r²SCAN gives SnGeO4 (space group P-421m) a lattice constant a of 4.588 Å, a lattice constant c of 6.100 Å, a density of 6.604 g/cm³, a mean distance to the nearest neighbour of 1.923 Å and a mean distance from Ge to its 6 nearest neighbours of 1.915 Å.
WC gives TiPdPtNiSi$_{4}$ (space group Pm) (2 + 2 superlattice) (remark: doubtful: it includes the strain energy of another functional's geometry) a formation energy of -0.53 eV per atom.
GGA-PBEsol predicts that CoPdNi (space group P3m1) has a formation energy of 0.08 eV per atom.
MS2 predicts that a free-standing 2D crystal of MoS$_{2}$ (molybdenum disulphide) has an ionization energy of 6.10 eV.
GGA-PBE predicts that Ga2Al2Se3S3 (space group P1) (1 + 1 superlattice) has a mean distance from S to its 2 nearest neighbours of 2.298 Å.
PBE+D3(BJ) predicts that a sheet of Ga2SeS (two layers, parallel, Se over Ga) has a binding energy of the two layers of 0.284 J/m².
GGA-PBEsol predicts that SrTiO$_{3}$ (STO) (space group P4mm) has a volume of 11.9 Å³ per atom. Experiment gives SrTiO3 (Pm-3m) a volume of 11.91 Å³/atom (diffraction).
MACE-MPA-0 (machine-learned potential) gives LiSbS2 (space group P4/mmm) a volume of 20.0 Å³ per atom.
HSE predicts that Al2AsP (space group P-4m2) (1 + 1 superlattice) has a calculated band gap of 1.96 eV.
HSE06@PBE predicts that MoSSe (space group P$\bar{6}$m2) has a calculated band gap of 1.20 eV. As measured, MoSSe (Janus 1H monolayer, P3m1) has an optical gap of 1.75 eV (monolayer, 77 K, photoluminescence).
GGA-PBEsol gives HfTiH$_{4}$ (space group P4/mmm) (1 + 1 superlattice) a volume of 7.7 Å³ per atom.
r²SCAN predicts that Mg3Sb2P4 (space group P-43m) has a lattice constant a of 6.126 Å, a density of 3.180 g/cm³, a mean distance to the nearest neighbour of 2.637 Å and a mean distance from P to its 5 nearest neighbours of 2.647 Å.
GGA-PBE gives HfMoCN (space group P$\bar{3}$m1) (4 + 4 superlattice) a formation energy of -0.42 eV per atom.
LDA+SOC predicts that a free-standing 2D crystal of GaS (gallium(II) sulfide) has an electron affinity of 4.04 eV.
MACE-MPA-0 (machine-learned potential) predicts that ZrTaCP (space group P4/mmm) has an elastic constant C44 of 67.26 GPa, a highest zone-centre vibration of the computed cell of 454.6 cm⁻¹, a Poisson's ratio (Hill average) of 0.268, a longitudinal speed of sound in a polycrystal of 5.832 km/s, a transverse speed of sound in a polycrystal of 3.284 km/s and an elastic Debye temperature of 446.2 K.
r²SCAN+D3(BJ) gives HCaOCl (space group P6$_{3}$mc) a calculated band gap of 6.12 eV.